| Compound | Symmetry | System | Functional | Remark | Result | expt. |
|---|---|---|---|---|---|---|
| Mg4TiAg5 | P4/mmm, #123 | - | TM | - | volume 17.5 Å3/atom | - |
| HfZrAg | Immm, #71 | - | PBEsol | - | volume 20.2 Å3/atom | - |
| Au3In | Pmmn | - | r²SCAN | - | volume 18.4 Å3/atom | volume = 17.98 Å³/atom (diffraction) |
| ScFeC2 | Amm2, #38 | +1.6% biaxial strain in the (001) plane | HISS | - | electronic density of states near the Fermi level (within about 0.2 eV) 0.248 states/eV per atom; spin polarization near EF -43.97 %; maximum site-projected spin moment 2.158 μ_B | - |
| LaScOS2 | P4/nmm, #129 | - | vdW-DF2 | - | electron band mass 0.61 mₑ | - |
| B1 yttrium nitride | - | +0.8% biaxial strain in the (110) plane | QSGW | - | calculated band gap 1.36 eV | unstrained YN (Fm-3m): band gap = 1.5 eV |
| Re3Ir | Pm-3m, #221 | on the lattice of Mn3Ir | PBEsol | - | elastic constant C44 612.0 GPa; Poisson's ratio (Voigt–Reuss–Hill average) 0.318; isotropic aggregate VP 7.699 km s⁻¹; transverse elastic wave velocity in the polycrystal 3.978 km s⁻¹; elastic Debye temperature θD 589.5 K | - |
| HfZr2NbSe8 | P2/m, #10 | - | LDA | - | electronic density of states near the Fermi level (within about 0.4 eV) 0.343 states/eV per atom | - |
| RbNa5As2 | Immm | -1% biaxial strain in the (010) plane | HSE06 | - | calculated minimum direct energy gap 0.338 eV; E(ε) − E(0) 1.001 meV atom⁻¹; mean in-plane normal stress in the tension-positive convention -0.371 GPa | - |
| sodium oxide | Pnma, #62 | - | LAK | - | median optical excitation energy 7.628 eV | - |
| NbMoS4 | R3m, #160 | at 4.5 GPa | r2SCAN+D3(BJ) | doubtful: the average over energy may be far from the value at the Fermi level itself, and can even change the other way | electronic density of states near the Fermi level (within about 0.2 eV) 0.412 states/eV per atom | - |
| Pb4SSeTe2 | Imma | Imma order with 62% unlike pairs | PET-OMat-S (machine-learned potential) | - | volume 32.1 Å3/atom | - |
| CoVO4 | Cmmm, #65 | -1% biaxial strain in the (100) plane | r²SCAN | - | electronic density of states near the Fermi level (within about 0.2 eV) 0.355 states/eV per atom; E(ε) − E(0) 4.029 meV atom⁻¹; mean in-plane normal stress in the tension-positive convention -6.862 GPa | - |
| Sc4CoAg3 | P4/mmm, #123 | +3.6% uniaxial strain along [001], other dimensions held | r²SCAN | - | magnetic moment 0.07 μB per atom | - |
| IrNi2Si4 | R-3m, #166 | - | PBEsol | - | elastic constant C33 380.7 GPa; elastic constant C44 101.6 GPa; Poisson's ratio (Voigt–Reuss–Hill average) 0.328; isotropic aggregate VP 6.040 km s⁻¹; transverse elastic wave velocity in the polycrystal 3.057 km s⁻¹; elastic Debye temperature θD 429.5 K | - |
| aluminum selenide | Pna2_1, #33 | - | r²SCAN | - | cell parameter a 6.564 Å; unit-cell parameter b 11.02 Å; c-axis lattice parameter 12.19 Å; ρ_calc 4.384 g/cm^3; mean nearest-neighbour distance 2.411 Å; shortest Se nearest-neighbour distance 2.357 Å | Al2Se3 (defect wurtzite, P63mc): density = 3.91 g/cm³ |
| CrPt2Cd | P4/mmm, #123 | -2.4% uniaxial strain along [110] | r²SCAN | - | mean lateral strain ε_lat 0.863 % | - |
| Cu2HgSnS2Se2 | C2 | - | r²SCAN | - | cell parameter a 12.55 Å; unit-cell parameter b 5.720 Å; c-axis lattice parameter 5.734 Å; ρ_calc 6.040 g/cm^3; mean nearest-neighbour distance 2.385 Å; angle β between the conventional lattice vectors a and c 116.7 degrees | - |
| PbCd5S4Se2 | P3m1, #156 | - | r²SCAN | - | electron band mass 0.21 mₑ | - |
| BaCa3Au6Cu2 | R3m | - | PBEsol | - | calculated band gap 0.00 eV | - |
| Ca2ZrSnS6 | P21/c | -0.8% biaxial strain in the (001) plane | HSE06@PBE | - | calculated band gap 1.67 eV | - |
| WRu4NiAl2 | R-3m, #166 | +2.4% biaxial strain in the (10-10) plane | SOGGA | - | electronic density of states near the Fermi level (within about 0.2 eV) 0.739 states/eV per atom | - |
| CuAg3V4O12 | Immm, #71 | -3% biaxial strain in the (001) plane | PBEsol | - | E(ε) − E(0) 25.35 meV atom⁻¹; mean in-plane normal stress in the tension-positive convention -13.33 GPa | - |
| Fe5Sn2Si | Cmmm, #65 | +1.5% uniaxial strain along [010] | PBEsol+DMFT | not the ground state | highest long-lived on-site d-electron moment in the paramagnetic (PM) phase 2.287 μ_B; maximum equal-time d-shell moment 2.568 μ_B; quasiparticle mass renormalisation 2.062 | - |